DFT results

We ran MACE-MPA-0 (machine-learned potential) on monoclinic Ni2Cu3 [C2/m] (biaxial ε∥ = +2%, (001) plane) and found that its volume per atom is 12 Å³/atom.

We ran r²SCAN on tetragonal SrPd2As2 [I4/mmm] (8 GPa) (remark: without LO-TO splitting) and found that its top zone-centre optical mode is 252 cm⁻¹.

We ran LDA on rhombohedral MgZrBi2 [R-3m] and found that its DOS within ~0.2 eV of EF is 0.454 states/eV per atom and its mean carrier speed at the Fermi energy is 4.896 10⁵ m/s.

We ran MACE-MPA-0 (machine-learned potential) on rhombohedral ordered Ge1.5Si1.5N4 [R3] (biaxial ε∥ = -1%, (0001) plane) and found that its ΔE vs. the undeformed cell is 3.187 meV/atom and its mean in-plane stress σ∥ (positive = tensile) is -4.859 GPa.

We ran PET-OMAD-S (machine-learned potential) on W6Ag [Fmmm] and found that its volume per atom is 16 Å³/atom.

We ran PBEsol+D3(BJ) on trigonal MgS [P3m1] (biaxial ε∥ = -1%, (0001) plane) and found that its volume per atom is 22 Å³/atom. Measurements on unstrained MgS (Fm-3m) find a volume of 17.61 Å³/atom (diffraction).

When trigonal Si2CGe [P3m1] (biaxial ε∥ = +1%, (0001) plane) is calculated with LDA, the DOS within ~0.4 eV of EF is 0.169 states/eV per atom.

We ran GGA-PBE on YAuOTe [P3m1] and found that its formation enthalpy is -1.4 eV/atom.

When NiPdSi2 [P21] is calculated with r²SCAN, the crystallographic density Dx is 7.224 g/cc, the ⟨dNN⟩ is 2.395 Å, the unit cell dimension a is 4.475 Å, the b-axis lattice constant is 4.887 Å, the unit-cell parameter c is 4.656 Å and the β (conventional cell) is 92.48 deg.

We ran LDA on trigonal ordered ZrS0.5Se1.5 [P-3m1] (P-3m1 ordering, 12% unlike pairs) (remark: doubtful: it includes the strain energy of another functional's geometry) and found that its relative energy vs. P3m1 ordering is 3.032 meV/atom.

When cubic Y2IrNi [Fm-3m] is calculated with r²SCAN, the volume per atom is 20 Å³/atom.

When hexagonal Li3Sb [P6_3/mmc] is calculated with r²SCAN, the volume per atom is 20 Å³/atom. As measured, it has a volume of 19.88 Å³/atom (diffraction).

We ran PET-MAD-S 1.6 (machine-learned potential) on trigonal Al3PAs2 [P3m1] (biaxial ε∥ = +1%, (11-20) plane) and found that its ΔE vs. the undeformed cell is 2.167 meV/atom and its mean in-plane stress σ∥ (positive = tensile) is 1.526 GPa.

We ran PET-MAD-S 1.6 (machine-learned potential) on cubic PbSnHfTiO6 [F-43m] (9 GPa) and found that its volume per atom is 12 Å³/atom.

When monoclinic ScYGaN3 [Cm] is calculated with LDA, the volume per atom is 14 Å³/atom.

When orthorhombic TaMoIr3Co3 [Amm2] is calculated with GGA-PBE (remark: doubtful: it includes the strain energy of another functional's geometry), the formation enthalpy is -0.3 eV/atom.

We ran PET-OMAD-S (machine-learned potential) on tetragonal ordered W0.5Mo0.5Se3 [P4/mmm] and found that its GH is 25.07 GPa, its isotropic Young's modulus in the Voigt–Reuss–Hill (VRH) scheme is 68.15 GPa, its C11 is 176.4 GPa, its C12 is 33.14 GPa, its C13 is 33.24 GPa and its C33 is 173.4 GPa.

When rhombohedral ordered In0.5Ga0.5N [R3m] ([0001] axis strained uniaxially by +1%) is calculated with GGA-PBEsol (remark: doubtful: the gap is so narrow that the bands may be crossed or inverted), the theoretical direct gap Eg,dir is 0.128 eV. In the lab, In0.5Ga0.5N (alloy, wurtzite, P63mc) shows a band gap of 1.75 eV (film, 295 K, optical absorption).

We ran WC on tetragonal Cu3Co2Ni [P4/mmm] (remark: doubtful: it includes the strain energy of another functional's geometry) and found that its formation enthalpy is 0.2 eV/atom.

We ran LDA on tetragonal LaVO4 [I41/amd] (+3% biaxial strain in the (100) plane) and found that its ΔE vs. the undeformed cell is 23.63 meV/atom and its mean in-plane stress σ∥ (positive = tensile) is 8.035 GPa.

We ran PET-OMat-S (machine-learned potential) on monoclinic Pd2CoNiO4 [P2/m] and found that its wavenumber of the lowest-lying optical phonon at the Brillouin zone centre (negative if imaginary) is 111.1 cm⁻¹.

When Sr2TiSnO6 [P4/mmm] (at 5 GPa) is calculated with GGA-PBEsol, the volume change is -2.720 %.

We ran MACE-MPA-0 (machine-learned potential) on monoclinic TaVO5 [P2_1/m] (20 GPa) and found that its volume per atom is 12 Å³/atom. Measurements on TaVO5 (Pnma) at ambient pressure find a volume of 16.19 Å³/atom (diffraction).

When a 2D sheet of GeBi2STe3 (uniaxial strain of +4.5% in the sheet plane, transverse to the shortest primitive vector, no Poisson relaxation) is calculated with HSE06 (remark: doubtful: the step to a band edge, which was taken from another method's bands, may not hold here), the theoretical direct gap Eg,dir is 0.463 eV.